At the HSE level, LiTaO₂ (space group R3m) (temperature: 300, grain: 20) shows a lattice contribution to the thermal conductivity at 300 K, maximum over all directions (Boltzmann transport, HSE06) of 29.75 W m⁻¹ K⁻¹, an orientation-averaged phonon thermal conductivity at 300 K excluding phonon-isotope scattering (BTE with the HSE06 hybrid functional) of 21.89 W m⁻¹ K⁻¹, a τ_4ph⁻¹/τ_tot⁻¹ for heat-carrying phonons at T = 300 K (HSE06, Boltzmann equation) of 18.6 %, a Λ_50 at 300 K (phonon BTE, HSE06) of 37.2 nm, an a-axis lattice thermal conductivity at 300 K (BTE, HSE06) of 29.75 W m⁻¹ K⁻¹ and a lattice contribution to the thermal conductivity along b at 300 K (Boltzmann transport, HSE06 hybrid functional) of 29.75 W m⁻¹ K⁻¹.

According to HSE, TlCuHfSe₃ (space group Cmcm) (temperature: 300) has a lattice contribution to the thermal conductivity at 300 K, maximum over all directions (Boltzmann transport, HSE06) of 1.14 W m⁻¹ K⁻¹, an orientation-averaged phonon thermal conductivity at 300 K excluding phonon-isotope scattering (BTE with the HSE06 hybrid functional) of 0.77 W m⁻¹ K⁻¹, a τ_4ph⁻¹/τ_tot⁻¹ for heat-carrying phonons at T = 300 K (HSE06, Boltzmann equation) of 23.0 %, a Λ_50 at 300 K (phonon BTE, HSE06) of 3.0 nm, an a-axis lattice thermal conductivity at 300 K (BTE, HSE06) of 1.14 W m⁻¹ K⁻¹ and a lattice contribution to the thermal conductivity along b at 300 K (Boltzmann transport, HSE06 hybrid functional) of 0.28 W m⁻¹ K⁻¹.

At the HSE level, CuPd3O4 (space group Pmna) (temperature: 300) (remark: without scattering by spins) shows a lattice contribution to the thermal conductivity at 300 K, maximum over all directions (Boltzmann transport, HSE06) of 77.87 W m⁻¹ K⁻¹, an orientation-averaged phonon thermal conductivity at 300 K excluding phonon-isotope scattering (BTE with the HSE06 hybrid functional) of 81.06 W m⁻¹ K⁻¹, an a-axis lattice thermal conductivity at 300 K (BTE, HSE06) of 76.99 W m⁻¹ K⁻¹, a lattice contribution to the thermal conductivity along b at 300 K (Boltzmann transport, HSE06 hybrid functional) of 67.04 W m⁻¹ K⁻¹ and a lattice part of the thermal conductivity parallel to c at 300 K (Boltzmann transport theory, HSE06 hybrid DFT) of 77.87 W m⁻¹ K⁻¹.

According to HSE, KNaLiAs (space group P6₃mc) has a lattice contribution to the thermal conductivity at 300 K, maximum over all directions (Boltzmann transport, HSE06) of 2.00 W m⁻¹ K⁻¹.

At the HSE level, Be₂Ge₃O₈ (space group Pmn2₁) (temperature: 300) shows a lattice contribution to the thermal conductivity at 300 K, maximum over all directions (Boltzmann transport, HSE06) of 47.93 W m⁻¹ K⁻¹, an orientation-averaged phonon thermal conductivity at 300 K excluding phonon-isotope scattering (BTE with the HSE06 hybrid functional) of 31.69 W m⁻¹ K⁻¹, a τ_4ph⁻¹/τ_tot⁻¹ for heat-carrying phonons at T = 300 K (HSE06, Boltzmann equation) of 2.0 %, a Λ_50 at 300 K (phonon BTE, HSE06) of 73.8 nm, an a-axis lattice thermal conductivity at 300 K (BTE, HSE06) of 47.93 W m⁻¹ K⁻¹ and a lattice contribution to the thermal conductivity along b at 300 K (Boltzmann transport, HSE06 hybrid functional) of 15.50 W m⁻¹ K⁻¹.

At the HSE06+D3 level, tungstenite (WS₂) (space group P6₃/mmc) (temperature: 300) shows a lattice contribution to the thermal conductivity at 300 K, maximum over all directions (Boltzmann transport, HSE06) of 222.55 W m⁻¹ K⁻¹, an orientation-averaged phonon thermal conductivity at 300 K excluding phonon-isotope scattering (BTE with the HSE06 hybrid functional) of 208.19 W m⁻¹ K⁻¹, a τ_4ph⁻¹/τ_tot⁻¹ for heat-carrying phonons at T = 300 K (HSE06, Boltzmann equation) of 4.5 %, a Λ_50 at 300 K (phonon BTE, HSE06) of 370.4 nm, an a-axis lattice thermal conductivity at 300 K (BTE, HSE06) of 222.55 W m⁻¹ K⁻¹ and a lattice contribution to the thermal conductivity along b at 300 K (Boltzmann transport, HSE06 hybrid functional) of 222.55 W m⁻¹ K⁻¹. Experiment gives it a thermal conductivity of 124 W/(m K) (in the basal plane, 295 K).

According to HSE, BaMgPt₂O₆ (space group P3̄1m) (temperature: 300) has a lattice contribution to the thermal conductivity at 300 K, maximum over all directions (Boltzmann transport, HSE06) of 12.49 W m⁻¹ K⁻¹, an orientation-averaged phonon thermal conductivity at 300 K excluding phonon-isotope scattering (BTE with the HSE06 hybrid functional) of 9.19 W m⁻¹ K⁻¹, a τ_4ph⁻¹/τ_tot⁻¹ for heat-carrying phonons at T = 300 K (HSE06, Boltzmann equation) of 7.7 %, a Λ_50 at 300 K (phonon BTE, HSE06) of 22.9 nm, an a-axis lattice thermal conductivity at 300 K (BTE, HSE06) of 12.49 W m⁻¹ K⁻¹ and a lattice contribution to the thermal conductivity along b at 300 K (Boltzmann transport, HSE06 hybrid functional) of 12.49 W m⁻¹ K⁻¹.

At the HSE level, KGa5SnP6 (space group P3m1) (temperature: 300) shows a lattice contribution to the thermal conductivity at 300 K, maximum over all directions (Boltzmann transport, HSE06) of 19.01 W m⁻¹ K⁻¹, an orientation-averaged phonon thermal conductivity at 300 K excluding phonon-isotope scattering (BTE with the HSE06 hybrid functional) of 14.42 W m⁻¹ K⁻¹, a τ_4ph⁻¹/τ_tot⁻¹ for heat-carrying phonons at T = 300 K (HSE06, Boltzmann equation) of 13.7 %, a Λ_50 at 300 K (phonon BTE, HSE06) of 65.2 nm, an a-axis lattice thermal conductivity at 300 K (BTE, HSE06) of 19.01 W m⁻¹ K⁻¹ and a lattice contribution to the thermal conductivity along b at 300 K (Boltzmann transport, HSE06 hybrid functional) of 19.01 W m⁻¹ K⁻¹.

According to HSE, delafossite CuRhO₂ (space group R3̄m) (temperature: 300) has a lattice contribution to the thermal conductivity at 300 K, maximum over all directions (Boltzmann transport, HSE06) of 117.64 W m⁻¹ K⁻¹, an orientation-averaged phonon thermal conductivity at 300 K excluding phonon-isotope scattering (BTE with the HSE06 hybrid functional) of 116.57 W m⁻¹ K⁻¹, a τ_4ph⁻¹/τ_tot⁻¹ for heat-carrying phonons at T = 300 K (HSE06, Boltzmann equation) of 12.0 %, a Λ_50 at 300 K (phonon BTE, HSE06) of 147.2 nm, an a-axis lattice thermal conductivity at 300 K (BTE, HSE06) of 117.64 W m⁻¹ K⁻¹ and a lattice contribution to the thermal conductivity along b at 300 K (Boltzmann transport, HSE06 hybrid functional) of 117.64 W m⁻¹ K⁻¹.

According to HSE, Bi₅V₃O₁₅ (space group P1) (temperature: 300) has a lattice contribution to the thermal conductivity at 300 K, maximum over all directions (Boltzmann transport, HSE06) of 1.59 W m⁻¹ K⁻¹, an orientation-averaged phonon thermal conductivity at 300 K excluding phonon-isotope scattering (BTE with the HSE06 hybrid functional) of 1.11 W m⁻¹ K⁻¹, a τ_4ph⁻¹/τ_tot⁻¹ for heat-carrying phonons at T = 300 K (HSE06, Boltzmann equation) of 14.6 %, a Λ_50 at 300 K (phonon BTE, HSE06) of 9.6 nm, an a-axis lattice thermal conductivity at 300 K (BTE, HSE06) of 1.16 W m⁻¹ K⁻¹ and a lattice contribution to the thermal conductivity along b at 300 K (Boltzmann transport, HSE06 hybrid functional) of 1.39 W m⁻¹ K⁻¹.

At the HSE06+D3 level, molybdenite (MoS₂) (space group P6₃/mmc) (temperature: 300) shows a lattice contribution to the thermal conductivity at 300 K, maximum over all directions (Boltzmann transport, HSE06) of 113.82 W m⁻¹ K⁻¹, an orientation-averaged phonon thermal conductivity at 300 K excluding phonon-isotope scattering (BTE with the HSE06 hybrid functional) of 96.17 W m⁻¹ K⁻¹, a τ_4ph⁻¹/τ_tot⁻¹ for heat-carrying phonons at T = 300 K (HSE06, Boltzmann equation) of 1.5 %, a Λ_50 at 300 K (phonon BTE, HSE06) of 163.7 nm, an a-axis lattice thermal conductivity at 300 K (BTE, HSE06) of 113.82 W m⁻¹ K⁻¹ and a lattice contribution to the thermal conductivity along b at 300 K (Boltzmann transport, HSE06 hybrid functional) of 113.82 W m⁻¹ K⁻¹. When MoS2 (P63/mmc) is measured, the thermal conductivity is 80 W/(m K) (in the basal plane, 295 K, time-domain thermoreflectance).

According to HSE, Cu6TiGeTa6O22 (space group R-3) (temperature: 300) has a lattice contribution to the thermal conductivity at 300 K, maximum over all directions (Boltzmann transport, HSE06) of 1.54 W m⁻¹ K⁻¹, an orientation-averaged phonon thermal conductivity at 300 K excluding phonon-isotope scattering (BTE with the HSE06 hybrid functional) of 1.47 W m⁻¹ K⁻¹, a τ_4ph⁻¹/τ_tot⁻¹ for heat-carrying phonons at T = 300 K (HSE06, Boltzmann equation) of 27.0 %, a Λ_50 at 300 K (phonon BTE, HSE06) of 1.6 nm, an a-axis lattice thermal conductivity at 300 K (BTE, HSE06) of 1.43 W m⁻¹ K⁻¹ and a lattice contribution to the thermal conductivity along b at 300 K (Boltzmann transport, HSE06 hybrid functional) of 1.43 W m⁻¹ K⁻¹.

At the HSE level, CaCo2GeO6 (space group C2/m) (temperature: 300) shows a lattice contribution to the thermal conductivity at 300 K, maximum over all directions (Boltzmann transport, HSE06) of 29.49 W m⁻¹ K⁻¹, an orientation-averaged phonon thermal conductivity at 300 K excluding phonon-isotope scattering (BTE with the HSE06 hybrid functional) of 22.38 W m⁻¹ K⁻¹, a τ_4ph⁻¹/τ_tot⁻¹ for heat-carrying phonons at T = 300 K (HSE06, Boltzmann equation) of 4.0 %, a Λ_50 at 300 K (phonon BTE, HSE06) of 43.8 nm, an a-axis lattice thermal conductivity at 300 K (BTE, HSE06) of 29.49 W m⁻¹ K⁻¹ and a lattice contribution to the thermal conductivity along b at 300 K (Boltzmann transport, HSE06 hybrid functional) of 28.61 W m⁻¹ K⁻¹.

According to HSE, Li₆TaSe₄Br₃ (space group R3) (temperature: 300) has a lattice contribution to the thermal conductivity at 300 K, maximum over all directions (Boltzmann transport, HSE06) of 2.35 W m⁻¹ K⁻¹, an orientation-averaged phonon thermal conductivity at 300 K excluding phonon-isotope scattering (BTE with the HSE06 hybrid functional) of 2.37 W m⁻¹ K⁻¹, a four-phonon contribution to the total scattering rate of heat-carrying phonons at 300 K (HSE06) of 20 %, a Λ_50 at 300 K (phonon BTE, HSE06) of 48.6 nm, an a-axis lattice thermal conductivity at 300 K (BTE, HSE06) of 2.35 W m⁻¹ K⁻¹ and a lattice contribution to the thermal conductivity along b at 300 K (Boltzmann transport, HSE06 hybrid functional) of 2.35 W m⁻¹ K⁻¹.

At the HSE level, TlPbCuSiO4 (space group P-1) shows a lattice contribution to the thermal conductivity at 300 K, maximum over all directions (Boltzmann transport, HSE06) of 0.54 W m⁻¹ K⁻¹.

At the HSE level, Mg2SiO4 (space group P-3m1) shows a lattice contribution to the thermal conductivity at 300 K, maximum over all directions (Boltzmann transport, HSE06) of 12.83 W m⁻¹ K⁻¹.

According to HSE, La₃Bi₂ThHO₃ (space group Pmm2) (temperature: 300) has a lattice contribution to the thermal conductivity at 300 K, maximum over all directions (Boltzmann transport, HSE06) of 5.70 W m⁻¹ K⁻¹, an orientation-averaged phonon thermal conductivity at 300 K excluding phonon-isotope scattering (BTE with the HSE06 hybrid functional) of 4.38 W m⁻¹ K⁻¹, a τ_4ph⁻¹/τ_tot⁻¹ for heat-carrying phonons at T = 300 K (HSE06, Boltzmann equation) of 8.0 %, a Λ_50 at 300 K (phonon BTE, HSE06) of 22.5 nm, an a-axis lattice thermal conductivity at 300 K (BTE, HSE06) of 5.70 W m⁻¹ K⁻¹ and a lattice contribution to the thermal conductivity along b at 300 K (Boltzmann transport, HSE06 hybrid functional) of 5.40 W m⁻¹ K⁻¹.

At the HSE level, B2O3 (space group Pbcn) (temperature: 300, grain: 1000) shows a lattice contribution to the thermal conductivity at 300 K, maximum over all directions (Boltzmann transport, HSE06) of 93.80 W m⁻¹ K⁻¹, an orientation-averaged phonon thermal conductivity at 300 K excluding phonon-isotope scattering (BTE with the HSE06 hybrid functional) of 91.87 W m⁻¹ K⁻¹, a τ_4ph⁻¹/τ_tot⁻¹ for heat-carrying phonons at T = 300 K (HSE06, Boltzmann equation) of 4.7 %, a Λ_50 at 300 K (phonon BTE, HSE06) of 193.3 nm, an a-axis lattice thermal conductivity at 300 K (BTE, HSE06) of 88.89 W m⁻¹ K⁻¹ and a lattice contribution to the thermal conductivity along b at 300 K (Boltzmann transport, HSE06 hybrid functional) of 86.35 W m⁻¹ K⁻¹. In experiments on B2O3 (amorphous), the thermal conductivity is 0.58 W/(m K) (300 K).

At the HSE level, LuYO₂S (space group P3m1) (temperature: 300) shows a lattice contribution to the thermal conductivity at 300 K, maximum over all directions (Boltzmann transport, HSE06) of 14.21 W m⁻¹ K⁻¹, an orientation-averaged phonon thermal conductivity at 300 K excluding phonon-isotope scattering (BTE with the HSE06 hybrid functional) of 12.31 W m⁻¹ K⁻¹, a τ_4ph⁻¹/τ_tot⁻¹ for heat-carrying phonons at T = 300 K (HSE06, Boltzmann equation) of 4.1 %, a Λ_50 at 300 K (phonon BTE, HSE06) of 55.8 nm, an a-axis lattice thermal conductivity at 300 K (BTE, HSE06) of 14.21 W m⁻¹ K⁻¹ and a lattice contribution to the thermal conductivity along b at 300 K (Boltzmann transport, HSE06 hybrid functional) of 14.21 W m⁻¹ K⁻¹.

At the HSE level, Be4MoO7 (space group P63mc) (temperature: 300) shows a lattice contribution to the thermal conductivity at 300 K, maximum over all directions (Boltzmann transport, HSE06) of 29.17 W m⁻¹ K⁻¹, an orientation-averaged phonon thermal conductivity at 300 K excluding phonon-isotope scattering (BTE with the HSE06 hybrid functional) of 28.25 W m⁻¹ K⁻¹, a τ_4ph⁻¹/τ_tot⁻¹ for heat-carrying phonons at T = 300 K (HSE06, Boltzmann equation) of 2.6 %, a Λ_50 at 300 K (phonon BTE, HSE06) of 130.0 nm, an a-axis lattice thermal conductivity at 300 K (BTE, HSE06) of 25.97 W m⁻¹ K⁻¹ and a lattice contribution to the thermal conductivity along b at 300 K (Boltzmann transport, HSE06 hybrid functional) of 25.97 W m⁻¹ K⁻¹.

According to HSE, 4H-SiC (temperature: 300) has a lattice contribution to the thermal conductivity at 300 K, maximum over all directions (Boltzmann transport, HSE06) of 468.54 W m⁻¹ K⁻¹, an orientation-averaged phonon thermal conductivity at 300 K excluding phonon-isotope scattering (BTE with the HSE06 hybrid functional) of 495.50 W m⁻¹ K⁻¹, a τ_4ph⁻¹/τ_tot⁻¹ for heat-carrying phonons at T = 300 K (HSE06, Boltzmann equation) of 1.1 %, a Λ_50 at 300 K (phonon BTE, HSE06) of 821.4 nm, an a-axis lattice thermal conductivity at 300 K (BTE, HSE06) of 468.54 W m⁻¹ K⁻¹ and a lattice contribution to the thermal conductivity along b at 300 K (Boltzmann transport, HSE06 hybrid functional) of 468.54 W m⁻¹ K⁻¹. Experimentally, it has a thermal conductivity of 480 W/(m K) (4H, single crystal, 5e+15 carriers per cm³, in the basal plane, 298 K, n-type, steady-state temperature difference).

At the HSE level, ordered Mg₀.₅Hg₀.₅S (space group P4̄m2) shows a lattice contribution to the thermal conductivity at 300 K, maximum over all directions (Boltzmann transport, HSE06) of 4.15 W m⁻¹ K⁻¹ and a HSE06 lattice thermal conductivity for 50 nm grains normalized to the bulk value at 300 K of 63 %.

At the HSE level, K₇Ba₅Cu₇O₁₂ (space group Cm) (temperature: 300) shows a lattice contribution to the thermal conductivity at 300 K, maximum over all directions (Boltzmann transport, HSE06) of 1.45 W m⁻¹ K⁻¹, an orientation-averaged phonon thermal conductivity at 300 K excluding phonon-isotope scattering (BTE with the HSE06 hybrid functional) of 1.37 W m⁻¹ K⁻¹, a τ_4ph⁻¹/τ_tot⁻¹ for heat-carrying phonons at T = 300 K (HSE06, Boltzmann equation) of 10.5 %, a Λ_50 at 300 K (phonon BTE, HSE06) of 47.3 nm, an a-axis lattice thermal conductivity at 300 K (BTE, HSE06) of 1.31 W m⁻¹ K⁻¹ and a lattice contribution to the thermal conductivity along b at 300 K (Boltzmann transport, HSE06 hybrid functional) of 1.34 W m⁻¹ K⁻¹.

According to HSE, LiIn₂PTe₂ (space group I4̄m2) (temperature: 300) has a lattice contribution to the thermal conductivity at 300 K, maximum over all directions (Boltzmann transport, HSE06) of 11.47 W m⁻¹ K⁻¹, an orientation-averaged phonon thermal conductivity at 300 K excluding phonon-isotope scattering (BTE with the HSE06 hybrid functional) of 9.09 W m⁻¹ K⁻¹, a τ_4ph⁻¹/τ_tot⁻¹ for heat-carrying phonons at T = 300 K (HSE06, Boltzmann equation) of 24.1 %, a Λ_50 at 300 K (phonon BTE, HSE06) of 105.6 nm, an a-axis lattice thermal conductivity at 300 K (BTE, HSE06) of 11.47 W m⁻¹ K⁻¹ and a lattice contribution to the thermal conductivity along b at 300 K (Boltzmann transport, HSE06 hybrid functional) of 11.47 W m⁻¹ K⁻¹.

According to HSE, Cu₃PdO₄ (space group Cmmm) (temperature: 300) (remark: without scattering by spins) has a lattice contribution to the thermal conductivity at 300 K, maximum over all directions (Boltzmann transport, HSE06) of 86.87 W m⁻¹ K⁻¹, an orientation-averaged phonon thermal conductivity at 300 K excluding phonon-isotope scattering (BTE with the HSE06 hybrid functional) of 69.06 W m⁻¹ K⁻¹, an a-axis lattice thermal conductivity at 300 K (BTE, HSE06) of 86.87 W m⁻¹ K⁻¹, a lattice contribution to the thermal conductivity along b at 300 K (Boltzmann transport, HSE06 hybrid functional) of 61.52 W m⁻¹ K⁻¹ and a lattice part of the thermal conductivity parallel to c at 300 K (Boltzmann transport theory, HSE06 hybrid DFT) of 49.18 W m⁻¹ K⁻¹.

At the HSE level, HoCuO3 (space group Pnma) (temperature: 300) shows a lattice contribution to the thermal conductivity at 300 K, maximum over all directions (Boltzmann transport, HSE06) of 11.43 W m⁻¹ K⁻¹, an orientation-averaged phonon thermal conductivity at 300 K excluding phonon-isotope scattering (BTE with the HSE06 hybrid functional) of 7.87 W m⁻¹ K⁻¹, a τ_4ph⁻¹/τ_tot⁻¹ for heat-carrying phonons at T = 300 K (HSE06, Boltzmann equation) of 4.9 %, a Λ_50 at 300 K (phonon BTE, HSE06) of 33.1 nm, an a-axis lattice thermal conductivity at 300 K (BTE, HSE06) of 5.20 W m⁻¹ K⁻¹ and a lattice contribution to the thermal conductivity along b at 300 K (Boltzmann transport, HSE06 hybrid functional) of 11.43 W m⁻¹ K⁻¹.

According to HSE, NiCr2O7 (space group P21) (temperature: 300) (remark: without scattering by spins) has a lattice contribution to the thermal conductivity at 300 K, maximum over all directions (Boltzmann transport, HSE06) of 1.71 W m⁻¹ K⁻¹, an orientation-averaged phonon thermal conductivity at 300 K excluding phonon-isotope scattering (BTE with the HSE06 hybrid functional) of 1.38 W m⁻¹ K⁻¹, an a-axis lattice thermal conductivity at 300 K (BTE, HSE06) of 1.66 W m⁻¹ K⁻¹, a lattice contribution to the thermal conductivity along b at 300 K (Boltzmann transport, HSE06 hybrid functional) of 1.13 W m⁻¹ K⁻¹ and a lattice part of the thermal conductivity parallel to c at 300 K (Boltzmann transport theory, HSE06 hybrid DFT) of 1.42 W m⁻¹ K⁻¹.

According to HSE, Mg6SeS5 (space group C2/m) has a lattice contribution to the thermal conductivity at 300 K, maximum over all directions (Boltzmann transport, HSE06) of 6.34 W m⁻¹ K⁻¹.

At the HSE level, Cu2ZnPtO4 (space group Cmmm) (temperature: 300) (remark: without scattering by spins) shows a lattice contribution to the thermal conductivity at 300 K, maximum over all directions (Boltzmann transport, HSE06) of 22.43 W m⁻¹ K⁻¹, an orientation-averaged phonon thermal conductivity at 300 K excluding phonon-isotope scattering (BTE with the HSE06 hybrid functional) of 17.59 W m⁻¹ K⁻¹, an a-axis lattice thermal conductivity at 300 K (BTE, HSE06) of 22.43 W m⁻¹ K⁻¹, a lattice contribution to the thermal conductivity along b at 300 K (Boltzmann transport, HSE06 hybrid functional) of 17.34 W m⁻¹ K⁻¹ and a lattice part of the thermal conductivity parallel to c at 300 K (Boltzmann transport theory, HSE06 hybrid DFT) of 11.93 W m⁻¹ K⁻¹.

According to HSE, zinc blende ZnO (temperature: 300) has a lattice contribution to the thermal conductivity at 300 K, maximum over all directions (Boltzmann transport, HSE06) of 59.64 W m⁻¹ K⁻¹, an orientation-averaged phonon thermal conductivity at 300 K excluding phonon-isotope scattering (BTE with the HSE06 hybrid functional) of 66.91 W m⁻¹ K⁻¹, a τ_4ph⁻¹/τ_tot⁻¹ for heat-carrying phonons at T = 300 K (HSE06, Boltzmann equation) of 11.5 %, a Λ_50 at 300 K (phonon BTE, HSE06) of 149.5 nm, an a-axis lattice thermal conductivity at 300 K (BTE, HSE06) of 59.64 W m⁻¹ K⁻¹ and a lattice contribution to the thermal conductivity along b at 300 K (Boltzmann transport, HSE06 hybrid functional) of 59.64 W m⁻¹ K⁻¹. When ZnO (wurtzite, P63mc) is measured, the thermal conductivity is 60 W/(m K) (in the basal plane).

According to HSE, IrPS (space group Pmn2₁) (temperature: 300) has a lattice contribution to the thermal conductivity at 300 K, maximum over all directions (Boltzmann transport, HSE06) of 97.81 W m⁻¹ K⁻¹, an orientation-averaged phonon thermal conductivity at 300 K excluding phonon-isotope scattering (BTE with the HSE06 hybrid functional) of 75.21 W m⁻¹ K⁻¹, a τ_4ph⁻¹/τ_tot⁻¹ for heat-carrying phonons at T = 300 K (HSE06, Boltzmann equation) of 1.8 %, a Λ_50 at 300 K (phonon BTE, HSE06) of 260.3 nm, an a-axis lattice thermal conductivity at 300 K (BTE, HSE06) of 97.81 W m⁻¹ K⁻¹ and a lattice contribution to the thermal conductivity along b at 300 K (Boltzmann transport, HSE06 hybrid functional) of 53.26 W m⁻¹ K⁻¹.

At the HSE level, In₆WO₁₂ (space group R3̄) (temperature: 300) shows a lattice contribution to the thermal conductivity at 300 K, maximum over all directions (Boltzmann transport, HSE06) of 3.46 W m⁻¹ K⁻¹, an orientation-averaged phonon thermal conductivity at 300 K excluding phonon-isotope scattering (BTE with the HSE06 hybrid functional) of 3.07 W m⁻¹ K⁻¹, a τ_4ph⁻¹/τ_tot⁻¹ for heat-carrying phonons at T = 300 K (HSE06, Boltzmann equation) of 6.7 %, a Λ_50 at 300 K (phonon BTE, HSE06) of 29.5 nm, an a-axis lattice thermal conductivity at 300 K (BTE, HSE06) of 2.88 W m⁻¹ K⁻¹ and a lattice contribution to the thermal conductivity along b at 300 K (Boltzmann transport, HSE06 hybrid functional) of 2.88 W m⁻¹ K⁻¹.